Comparing methods with experiment: formation energy

### MnP-type FeAs (Pnma)
| source | value | notes |
|---|---|---|
| rev-vdW-DF2 | -0.255 eV/atom | calculated |
| r²SCAN+rVV10 | -0.139 eV/atom | calculated |
| DFT-PBEsol | -0.317 eV/atom | calculated |
| DFT-r2SCAN | -0.105 eV/atom | calculated |
| PET-OMat-S (machine-learned potential) | -0.199 eV/atom | calculated |
| MACE-MPA-0 (machine-learned potential) | -0.225 eV/atom | calculated |
| DFT-PBE | -0.218 eV/atom | calculated |
| measured | -43.51 kJ/mol, or -0.2255 eV/atom | formation enthalpy, westerveldite, 298.15 K |

### PuBe13 (Fm-3c)
| source | value | notes |
|---|---|---|
| DFT-r2SCAN | -0.142 eV/atom | calculated |
| measured | -35.7 kcal/mol, or -0.111 eV/atom | formation enthalpy, 298 K |

### tetragonal YC2
| source | value | notes |
|---|---|---|
| DFT-PBEsol | -0.233 eV/atom | calculated |
| r²SCAN-L | -0.445 eV/atom | calculated |
| DFT-HSE06 | -0.305 eV/atom | calculated |
| rev-vdW-DF2 | -0.315 eV/atom | calculated |
| DFT-r2SCAN | -0.36 eV/atom | calculated |
| DFT-PBE | -0.213 eV/atom | calculated |
| DFT (LDA) | -0.218 eV/atom | calculated |
| PET-OMat-S (machine-learned potential) | -0.293 eV/atom | calculated |
| measured | -113 kJ/mol, or -0.3904 eV/atom | formation enthalpy, tetragonal, 298 K |
| measured | -91 kJ/mol, or -0.3144 eV/atom | formation enthalpy, Knudsen effusion mass spectrometry at 2270-2550 K |

### FeSi-type PdGa
| source | value | notes |
|---|---|---|
| DFT-r2SCAN | -0.656 eV/atom | calculated |
| DFT (LDA) | -0.703 eV/atom | calculated |
| DFT-PBEsol | -0.699 eV/atom | calculated |
| DFT-HSE06 | -0.806 eV/atom | calculated |
| revTPSS | -0.735 eV/atom | calculated |
| BEEF-vdW, with its ensemble's spread | -0.606 eV/atom | calculated |
| PBE0 | -0.831 eV/atom | calculated |
| r²SCAN0 | -0.822 eV/atom | calculated |
| measured | -143.2 kJ/mol, or -0.7421 eV/atom | formation enthalpy, powder, direct synthesis calorimetry |
| measured | -143 kJ/mol, or -0.742 eV per atom | formation enthalpy, give or take 0.024, by high-temperature direct synthesis calorimetry |

### cyanospinel K2Zn(CN)4
| source | value | notes |
|---|---|---|
| DFT-HSE06 | -0.14 eV/atom | calculated |
| DFT-PBEsol | -0.079 eV/atom | calculated |
| SCAN | -0.195 eV/atom | calculated |
| BLYP | -0.263 eV/atom | calculated |
| PBE0 | -0.148 eV/atom | calculated |
| DFT-r2SCAN | -0.205 eV/atom | calculated |
| r²SCAN0 | -0.203 eV/atom | calculated |
| DFT-PBE | -0.137 eV/atom | calculated |
| measured | -100 kJ/mol, or -0.09422 eV/atom | formation enthalpy, 298 K |

### NaAlSi3O8 (P-1)
| source | value | notes |
|---|---|---|
| DFT-HSE06 | -2.905 eV/atom | calculated |
| DFT-r2SCAN | -3.014 eV/atom | calculated |
| measured | -3921 kJ/mol, or -3.1257 eV/atom | formation enthalpy, high albite, 298 K |

### AlB2-type CrB2
| source | value | notes |
|---|---|---|
| DFT (LDA) | -0.379 eV/atom | calculated |
| LAK | -0.314 eV/atom | calculated |
| rVV10 | -0.288 eV/atom | calculated |
| DFT-r2SCAN | -0.351 eV/atom | calculated |
| OFR2 | -0.313 eV/atom | calculated |
| r²SCANh | -0.3 eV/atom | calculated |
| DFT-PBEsol | -0.381 eV/atom | calculated |
| BLYP | -0.256 eV/atom | calculated |
| measured | -119.4 kJ/mol, or -0.4125 eV/atom | formation enthalpy, 298 K, solute-solvent drop calorimetry |
| measured | -130 kJ/mol, or -0.449 eV/atom | formation enthalpy, 298 K |

### Co2Al5 (P63/mmc)
| source | value | notes |
|---|---|---|
| DFT-r2SCAN | -0.408 eV/atom | calculated |
| PBE0 | -0.331 eV/atom | calculated |
| DFT-HSE06 | -0.348 eV/atom | calculated |
| r²SCAN+D4 | -0.415 eV/atom | calculated |
| DFT (LDA) | -0.509 eV/atom | calculated |
| DFT-PBEsol | -0.472 eV/atom | calculated |
| DFT-PBE | -0.453 eV/atom | calculated |
| revPBE | -0.438 eV/atom | calculated |
| measured | -70 kcal/mol, or -0.434 eV/atom | formation enthalpy, 298 K |
| measured | -290 kJ/mol, or -0.43 eV/atom | formation enthalpy, experimental value quoted from de Boer et al. |
| measured | -294 kJ/mol, or -0.435 eV/atom | formation enthalpy, ε |